Calculated properties

At the HSE06@PBE level, MgZn2O3 (Cm) (+2% strain along the [010] axis, no transverse cell relaxation) shows a calculated direct gap Eg,dir of 3.074 eV. In the lab, MgZn2O3 (alloy, P63mc) shows a band gap of 3.99 eV (film, optical transmission).